DFT results

monoclinic ordered HfSe0.5Te1.5 (Pm), freestanding sheet, 1 ML
functional: HSE06+D3(BJ)
remark: doubtful
theoretical Eg: 0.37 eV

trigonal RaCd2As2 (P-3m1)
functional: SCAN0
theoretical Eg: 1.52 eV

hexagonal MgV4AlC2(11-20) surface (P-6m2), 5.8 Å thin film
functional: HSE06
theoretical Eg: 0.00 eV

orthorhombic SrCd2(110) surface (Imma), 8.5 Å thin film
functional: r2SCAN+D3(BJ)-ATM
theoretical Eg: 0.00 eV

tetragonal RhCo8(100) surface (I4/mmm), 11.2 Å thin film
functional: HSE06
theoretical Eg: 0.00 eV

trigonal barium nitride hydride(11-20) surface (P-3m1), 3.9 Å thin film
functional: HSE06
theoretical Eg: 1.23 eV

monoclinic MgCdSSe (Pm)
functional: HSE12
theoretical Eg: 2.80 eV

orthorhombic Co6CuPd (Pmm2)
functional: PBEsol
theoretical Eg: 0.00 eV

tetragonal CaPtAuAl2(100) surface (P4/nmm), 6.4 Å thin film
functional: HISS+SOC
theoretical Eg: 0.00 eV

tetragonal calcium zirconate (I4/mcm)
functional: r2SCAN0
theoretical Eg: 6.56 eV

CsNaZnS2, slab cut parallel to the (001) plane, ~8 Å thick, indexed on the ordered crystal's axes, outermost S replaced by Se
functional: HSEsol
theoretical Eg: 2.85 eV

monoclinic MgHg2SeTe2 (Cm)
functional: HISS+SOC
theoretical Eg: 0.89 eV

monoclinic CoAl2Si2(010) surface (C2/m), 5.5 Å thin film
functional: vdW-DF3-opt1
theoretical Eg: 0.00 eV

monoclinic yttrium niobate(010) surface (P2/c), 10.8 Å thin film
functional: HSE06
theoretical Eg: 4.86 eV
expt.: bulk YNbO4 (monoclinic fergusonite, C2/c): band gap = 4.55 eV (powder, UV-vis diffuse reflectance)

orthorhombic MoSSe (Pmmn), freestanding sheet, thickness of 4 layers
functional: HSE06+D3
theoretical Eg: 1.56 eV
expt.: MoSSe (Janus 1H monolayer, P3m1): optical gap = 1.75 eV (monolayer, 77 K, photoluminescence)

WRhPt (Imm2)
functional: vdW-DF3-opt1
theoretical Eg: 0.00 eV

Mg2Ag2In, slab cut parallel to the (100) plane, ~8 Å thick, indexed on the ordered crystal's axes, outermost Ag replaced by Hg
functional: PBEsol
theoretical Eg: 0.00 eV

Ta3Pt4, slab cut parallel to the (110) plane, ~7 Å thick, outermost Ta replaced by Nb
functional: EV93
theoretical Eg: 0.00 eV

monoclinic In5GaP4Sb2 (Cm)
functional: evGW0@r2SCAN
theoretical Eg: 0.53 eV

LiCdInTe2Se (P1)
functional: LDA
theoretical Eg: 1.05 eV

tetragonal WCr4(110) surface (I4/m), 13.7 Å thin film
functional: LDA
theoretical Eg: 0.00 eV

tetragonal TaMo(100) surface (P4/nmm), 6.4 Å thin film
functional: PBEsol
theoretical Eg: 0.00 eV

monoclinic SnGeSSe (P2_1/m)
functional: HSE06@PBE
theoretical Eg: 1.26 eV

monoclinic Nb5TiC6 (C2/m)
functional: HSE06
theoretical Eg: 0.00 eV

rhombohedral Ti2SnN(11-20) surface (R3m), 9.2 Å thin film
functional: LDA
theoretical Eg: 0.00 eV

Hf2Rh2In (P4/mbm)
functional: HSE06
theoretical Eg: 0.00 eV

monoclinic SnSe3(100) surface (P2_1/m), 16.8 Å thin film
functional: rev-vdW-DF2
remark: doubtful: the gap is so narrow that the bands may be crossed or inverted
theoretical Eg: 0.11 eV

rhombohedral GaSbS2 (R-3m)
functional: LDA
theoretical Eg: 0.00 eV

tetragonal PdCu3 (I4/mmm)
functional: BLYP
theoretical Eg: 0.00 eV
expt.: PdCu3 (Fm-3m): band gap = 0 eV (a metal, no gap)

hexagonal MgSc2N(11-20) surface (P6_3/mmc), 8.0 Å thin film
functional: HSEsol
theoretical Eg: 0.00 eV

trigonal La3As2S (P-3m1)
functional: HSE06
theoretical Eg: 0.00 eV

orthorhombic Nb3GaC (Cmcm)
functional: LDA
theoretical Eg: 0.00 eV